Calculated properties

With GW (G0W0@PBE), we obtain for rock-salt RbF a calculated E_g of 9.0 eV. When it is measured, the band gap is 10.5 eV (rocksalt, 80 K, direct, Γ15(3/2)-Γ1 interband threshold, optical absorption).
Calculations on the (10-10) surface of SiAl2 (space group P-3m1) (12.3 Å film) with PBE yield a calculated E_g of 0.0 eV.
Calculations on a sheet of Bi4SeTe5 (space group Pm) (2 layers) with PBE0@PBE yield a calculated E_g of 1.4 eV.
Calculations on Mn₂P (space group P6̄2m, #189) with r2SCAN yield a calculated E_g of 0.0 eV. Experiment gives Mn2P (P-62m) a band gap of 0 eV (a metal, no gap).
With GW (G0W0@PBEsol), we obtain for Al4SbAs3 (space group P-43m) a calculated E_g of 1.2 eV.
With vdW-DF-cx, we obtain for the (110) facet of cubic BN (film thickness 5.1 Å) a calculated E_g of 2.6 eV. In experiments on bulk BN (cubic, F-43m), the band gap is 6.4 eV.
With HSE06@PBE, we obtain for the (010) surface of SiO2 (space group Pna21) (7.0 Å film) a calculated E_g of 5.5 eV. Experimentally, bulk SiO2 (phase not stated) has a band gap of 8.8 eV (approximate value).
With HSE06@PBE, we obtain for W2S3Se (space group Cm) a calculated E_g of 1.3 eV.
With PBEsol+D3, we obtain for a sheet of CuSnO₂ (space group P4mm, #99) (number of layers: 2) a calculated E_g of 0.0 eV.
With HSE06, we obtain for the (110) facet of B1 PbS (film thickness 10.6 Å) a calculated E_g of 0.5 eV. In experiments on bulk PbS (Fm-3m), the band gap is 0.4 eV (bulk).
With HSE06@PBE, we obtain for wurtzite CdTe a calculated E_g of 1.5 eV. When CdTe (P63mc) is measured, the band gap is 1.47 eV (film, UV-Vis absorption).
Calculations on the (110) facet of Ba₂CaMoO₆ (space group Fm3̄m, #225) (film thickness 12.0 Å) with vdW-DF yield a calculated E_g of 2.0 eV.
With PBEsol, we obtain for Zr₃Si₃N₈ (space group Pm, #6) a calculated E_g of 1.9 eV.
With RPBE, we obtain for SnGeSi22 (space group P1) a calculated E_g of 0.6 eV.
With HSE06@PBE, we obtain for S (space group C2, #5) a calculated E_g of 2.7 eV. In experiments on S (Fddd), the band gap is 2.65 eV (direct).
Calculations on the (010) facet of orthorhombic MgSiN₂ (space group Pna2₁, #33) (film thickness 9.7 Å) with HSE06@PBE yield a calculated E_g of 4.2 eV. When bulk MgSiN2 (wurtzite-type superstructure, orthorhombic, Pna21) is measured, the band gap is 5.6 eV (powder, X-ray absorption and emission spectroscopy).
With HSE06, we obtain for the (112̄0) facet of CaCd₂As₂ (space group P3̄m1, #164) (film thickness 6.6 Å) a calculated E_g of 0.8 eV.
Calculations on the (010) facet of HfZr₅N₆ (space group C2/m, #12) (film thickness 4.8 Å) with PBE yield a calculated E_g of 0.0 eV.
Calculations on cubic GaN with r2SCAN yield a calculated E_g of 1.9 eV. When it is measured, the band gap is 3.28 eV (zincblende).
Calculations on the (112̄0) facet of Sn₂SeTe (space group R3̄m, #166) (film thickness 8.8 Å) with LDA yield a calculated E_g of 0.7 eV.
Calculations on the (001) facet of IrCoSi₂ (space group P2₁, #4) (film thickness 9.2 Å) with PBEsol yield a calculated E_g of 0.0 eV.
With PBE0@PBE, we obtain for GaAl₄Sb₅ (space group Imm2, #44) a calculated E_g of 2.1 eV. Measurements on Al0.8Ga0.2Sb (alloy, F-43m) find a band gap of 1.49 eV (300 K, cast ingot, p-type 8.6e17 to 2.8e18 cm-3, optical).
Calculations on delafossite CuInO₂ (space group R3̄m, #166) with HSE03 yield a calculated E_g of 1.3 eV.
Calculations on a sheet of WMoS2Se2 (space group Cm) (1 layer) with HSE06@PBE yield a calculated E_g of 2.1 eV. As measured, WMoS2Se2 (alloy, P63/mmc) has an optical gap of 1.74 eV (nanostructure, UV-Vis absorbance).
Calculations on a sheet of TaAsCl (space group R3m, #160) (number of layers: 3) with PBE yield a calculated E_g of 0.0 eV.
Calculations on the (111) facet of L12 MnNi₃ (space group Pm3̄m, #221) (film thickness 4.1 Å) with PBEsol yield a calculated E_g of 0.0 eV. Experiment gives bulk MnNi3 (ordered fcc, Pm-3m) a band gap of 0 eV (metallic, no gap).
With HSE06, we obtain for NaSi2N3 (space group Cmc21) a calculated E_g of 5.8 eV.
Calculations on Ba₂CaPbZr₄O₁₂ (space group I4/mmm, #139) with HSE06 yield a calculated E_g of 5.0 eV.
With r2SCAN, we obtain for CdMg₂ZnS₃Se (space group Cm, #8) a calculated E_g of 2.6 eV.
With PBE+D3(BJ), we obtain for GaAlSiO₅ (space group Pc, #7) a calculated E_g of 3.8 eV.
With HSE06, we obtain for the (101̄0) facet of B4 MgO (film thickness 8.6 Å) a calculated E_g of 4.3 eV. Experimentally, bulk MgO (NaCl type, Fm-3m) has a band gap of 8.0 eV.
Calculations on M'-type YTaO₄ with PBE yield a calculated E_g of 4.0 eV. In the lab, it shows an optical gap of 5.1 eV (at an unstated temperature, from absorption and luminescence, on a powder).